* tetragonal Cs2PtF4Cl2 (I4/mmm), uniaxial strain ε = +1% along [001]: hybrid DFT (HSE06) calculated band gap 3.61 eV
* rhombohedral WS2, uniaxial strain ε = +1.2% along [11-20]: DSH calculated band gap 1.59 eV; vs observed: unstrained WS2 (3R, R3m): optical gap 2.07 eV
* rhombohedral CdTiO3 (R3c): SCAN0 calculated band gap 5.17 eV; vs observed: CdTiO3 (Pnma): band gap 2.8 eV (powder, diffuse reflectance)
* monoclinic SbO2F (Cc): DD-RSH-CAM calculated band gap 4.06 eV
* monoclinic ordered ZrS1.5Se0.5 (Pm): hybrid DFT (HSE06) calculated band gap 1.43 eV
* epsilon-InSe (P-6m2), +1% uniaxial strain along [11-20]: RS-DDH calculated band gap 1.13 eV; vs observed: unstrained InSe (P-6m2): band gap 1.31 eV (4 K, near-band-edge photoluminescence peak)
* orthorhombic Ga2B3P5 (Imm2): hybrid DFT (HSE06) calculated band gap 0.86 eV
* Lu2InSn3O6 (C2/m): HISS calculated band gap 0.00 eV
* tetragonal Ta2TiMo3 (P4/mmm): hybrid DFT (HSE06) calculated band gap 0.00 eV
* MgHfO3 (R3c), on the lattice of MgTiO3: hybrid DFT (HSE06) calculated band gap 7.31 eV
* orthorhombic Sr2Y2AgAuSe6 (Amm2): hybrid DFT (HSE06) calculated band gap 2.14 eV
* monoclinic ordered Ga0.25Al0.75N (Cm), -0.5% biaxial strain parallel to (001): hybrid DFT (HSE06) calculated band gap 4.96 eV; vs observed: Ga0.25Al0.75N (alloy, wurtzite, P63mc): band gap 5.25 eV (film, 300 K, deep-UV photoluminescence)